DFT results

According to PBE+D3(BJ), In4Se3S (space group P3m1) has a lattice constant a of 3.999 Å, a lattice constant c of 16.48 Å, a density of 5.298 g/cm³ and a mean distance to the nearest neighbour of 2.630 Å.
At the r2SCAN level, NaLaZr2O6 (space group Pmma) (+3.6% biaxial strain in the (010) plane) shows a lattice constant a of 5.975 Å, a lattice constant b of 7.988 Å, a lattice constant c of 5.937 Å, a density of 5.161 g/cm³, a mean distance to the nearest neighbour of 2.170 Å and a shortest distance from O to its first shell of neighbours of 2.021 Å.
At the PBEsol level, CdZn2S3 (space group P3m1) ((0001) biaxial strain, ε = -1.6%) shows a lattice constant a of 3.822 Å, a lattice constant c of 19.51 Å, a density of 4.567 g/cm³, a mean distance to the nearest neighbour of 2.340 Å, a shortest distance from S to its first shell of neighbours of 2.302 Å and a longest distance from S to its first shell of neighbours of 2.500 Å.
According to PBE+U, LaSVO6 (space group C2/c) has a lattice constant a of 5.080 Å, a lattice constant b of 8.560 Å, a lattice constant c of 10.10 Å and a β of the conventional cell of 91.10 °.
According to PBE, K2OsCl5Br (space group I4mm) has a lattice constant a of 7.095 Å, a lattice constant c of 10.16 Å, a density of 3.414 g/cm³ and a mean distance to the nearest neighbour of 2.630 Å.
According to PBEsol, hcp Mg (space group P63/mmc) has a lattice constant a of 3.169 Å, a lattice constant c of 5.171 Å, a density of 1.795 g/cm³, a mean distance to the nearest neighbour of 3.167 Å, a shortest distance from Mg to its first shell of neighbours of 3.167 Å and a longest distance from Mg to its first shell of neighbours of 3.169 Å. Measurements on it find a = 3.209, c = 5.21 Å (hcp, 298 K) and a density of 1.74 g/cm³ (HCP, 298 K).
At the rev-vdW-DF2 level, Ge3C5 (space group Cm) shows a lattice constant a of 12.20 Å, a lattice constant b of 3.119 Å, a lattice constant c of 5.376 Å, a density of 4.527 g/cm³, a mean distance to the nearest neighbour of 1.619 Å and a β of the conventional cell of 94.54 °.
According to LDA, AgCu5Sn2 (space group Pm) ([100] axis strained uniaxially by +1.5%) has a lattice constant a of 4.901 Å, a lattice constant b of 4.258 Å, a lattice constant c of 5.449 Å, a density of 9.684 g/cm³, a mean distance to the nearest neighbour of 2.594 Å and a shortest distance from Ag to its first shell of neighbours of 2.624 Å.
At the r2SCAN level, cubic InP (space group F-43m) shows a lattice constant a of 5.905 Å, a density of 4.703 g/cm³, a mean distance to the nearest neighbour of 2.557 Å, a shortest distance from P to its first shell of neighbours of 2.557 Å and a longest distance from P to its first shell of neighbours of 2.557 Å. When it is measured, a = 5.869 Å (cubic) and the density is 4.79 g/cm³ (300 K).
According to r2SCAN, NbMoPt2 (space group Pm) has a lattice constant a of 5.640 Å, a lattice constant b of 4.555 Å, a lattice constant c of 5.659 Å, a density of 15.23 g/cm³, a mean distance to the nearest neighbour of 2.760 Å and a β of the conventional cell of 119.7 °.
At the PBE level, Sc5Co2In4 (space group Pbam) shows a lattice constant a of 7.572 Å, a lattice constant b of 17.30 Å and a lattice constant c of 3.351 Å. When Sc5Co2In4 (Pbam) is measured, a = 7.594, b = 17.34, c = 3.313 Å (single crystal, 296 K, single-crystal X-ray diffraction, on the paper's own axes).
According to r2SCAN, ordered Sr0.5Ca0.5ZrO3 (space group I-42m) has a lattice constant a of 5.710 Å, a lattice constant c of 8.320 Å, a density of 4.973 g/cm³ and a mean distance to the nearest neighbour of 2.179 Å.